First-principles data

## AlInAsSb (P3m1, No. 156)
PET-OMat-S (machine-learned potential) results
volume: 29.7 Å³ per atom

## MoRu (R-3m, No. 166)
DFT-PBE results
volume: 14.8 Å³ per atom

## Li4Ge4TaNb3O20 (Pm, No. 6)
DFT-PBE results
volume: 12.6 Å³ per atom

## orthorhombic zinc dichloride
SevenNet-l3i5 (machine-learned potential) results
remark: doubtful: it relaxed to a cell whose proportions differ from the given one's by over 8%
volume: 29.8 Å³ per atom
expt.: ZnCl2 (P21/c): volume = 25.10 Å³/atom (diffraction)